DFT results

Crystal; Space group; System; Method; Remark; Result; experimental value
AsAu3; Pm-3m, no. 221; -; r²SCAN; doubtful; "relative permittivity ε_r (electronic contribution, averaged over directions) 15.54; direction-averaged n(0) 3.942"; -
ordered Hf0.25Zr0.75O2; Pm, no. 6; -; r²SCAN; -; "relative permittivity ε_r (electronic contribution, averaged over directions) 5.651; direction-averaged n(0) 2.377"; -
Rb2Li2PtO4; C2/m; -; GGA-PBEsol; doubtful; "relative permittivity ε_r (electronic contribution, averaged over directions) 4.676; direction-averaged n(0) 2.162"; -
GeO8Si2Ti; Immm, no. 71; -; GGA-PBEsol; -; "relative permittivity ε_r (electronic contribution, averaged over directions) 4.814; direction-averaged n(0) 2.194"; -
TiSi3C4; P-4m2; -; GGA-PBEsol; doubtful; "relative permittivity ε_r (electronic contribution, averaged over directions) 9.882; direction-averaged n(0) 3.144"; -
ordered MgPbS0.5Se1.5; P3m1, no. 156; -; GGA-PBEsol; -; "relative permittivity ε_r (electronic contribution, averaged over directions) 6.673; direction-averaged n(0) 2.583"; -
CdSe7Zn6; R3m, no. 160; -; GGA-PBEsol; doubtful; "relative permittivity ε_r (electronic contribution, averaged over directions) 7.590; direction-averaged n(0) 2.755"; -
CaGa2N4Si; I-42m, no. 121; -; r²SCAN; -; "relative permittivity ε_r (electronic contribution, averaged over directions) 5.341; direction-averaged n(0) 2.311; linear birefringence (e-ray index minus o-ray index) -0.053"; -
GeLi2PbS4; I-42m, no. 121; -2.4% strain applied along the [001] axis; HLE16; -; "relative permittivity ε_r (electronic contribution, averaged over directions) 5.616; direction-averaged n(0) 2.370; linear birefringence (e-ray index minus o-ray index) 0.046"; -
Na2Rb2Te4Ti; C222, no. 21; -; GGA-PBEsol; doubtful; "relative permittivity ε_r (electronic contribution, averaged over directions) 4.754; direction-averaged n(0) 2.180"; -
ordered CaSn0.5Ge0.5Te2; P2/m, no. 10; -; GGA-PBEsol; doubtful; "relative permittivity ε_r (electronic contribution, averaged over directions) 13.22; direction-averaged n(0) 3.636"; -
AgCuS4Sc2; I-42m, no. 121; -; SOGGA11; -; "relative permittivity ε_r (electronic contribution, averaged over directions) 7.704; direction-averaged n(0) 2.776"; -
NaRhTe2; R-3m, no. 166; -; r²SCAN; doubtful; "relative permittivity ε_r (electronic contribution, averaged over directions) 15.45; direction-averaged n(0) 3.931"; -
Ac4Se3SBr4; I-42m; -; GGA-PBEsol; -; "relative permittivity ε_r (electronic contribution, averaged over directions) 5.320; direction-averaged n(0) 2.307; linear birefringence (e-ray index minus o-ray index) -0.125"; -
N2SnSr; I-42d, no. 122; -; r²SCAN; -; "relative permittivity ε_r (electronic contribution, averaged over directions) 5.849; direction-averaged n(0) 2.418"; -
Ca3Al3Si2TaO14; P321; -; GGA-PBEsol; -; "relative permittivity ε_r (electronic contribution, averaged over directions) 3.333; direction-averaged n(0) 1.826; linear birefringence (e-ray index minus o-ray index) 0.050"; -
InAl5P3Sb3; P3m1; -; AK13; doubtful; "relative permittivity ε_r (electronic contribution, averaged over directions) 8.302; direction-averaged n(0) 2.881"; -
Ba2O8IBr3; C2; -; GGA-PBEsol; -; "relative permittivity ε_r (electronic contribution, averaged over directions) 3.781; direction-averaged n(0) 1.944"; -
AgAuLi2S2; C2/m, no. 12; -; r²SCAN+D3(BJ)-ATM; -; "relative permittivity ε_r (electronic contribution, averaged over directions) 5.677; direction-averaged n(0) 2.383"; -
F4LaLu3S4; Imm2, no. 44; -; GGA-PBEsol; -; "relative permittivity ε_r (electronic contribution, averaged over directions) 6.007; direction-averaged n(0) 2.451"; -
ordered Mg0.5Zn0.5S0.75Se0.25; P3m1, no. 156; +2% strain applied along the [11-20] axis; r²SCAN+D4; -; "relative permittivity ε_r (electronic contribution, averaged over directions) 4.739; direction-averaged n(0) 2.177"; -
ordered K0.5Na0.5NbO3; Pm, no. 6; -1.5% equibiaxial strain in (001); r²SCAN+D3(BJ); -; "relative permittivity ε_r (electronic contribution, averaged over directions) 4.743; direction-averaged n(0) 2.178"; "K0.5Na0.5NbO3 (alloy, Amm2): refractive index 2.247 (film, at 670 nm, in the basal plane, 298 K, waveguide refractometry); unstrained K0.5Na0.5NbO3 (alloy, Amm2): electronic permittivity 4.8 (99% dense, 295 K, oscillator fit to infrared reflectivity and THz spectra)"
InNaSe2; P-3m1, no. 164; -2% equibiaxial strain in (0001); GGA-PBEsol; doubtful; "relative permittivity ε_r (electronic contribution, averaged over directions) 7.663; direction-averaged n(0) 2.768"; -
ordered K0.5Rb0.5NaCdTe2; C222, no. 21; -; r²SCAN; -; "relative permittivity ε_r (electronic contribution, averaged over directions) 5.395; direction-averaged n(0) 2.323"; -